Pb2VOF6 (C2/c): theory against experiment

Volume. Calculations give 14.71 Å³/atom with r2SCAN+U. In the lab it is 14.54 Å³/atom (100 K, diffraction).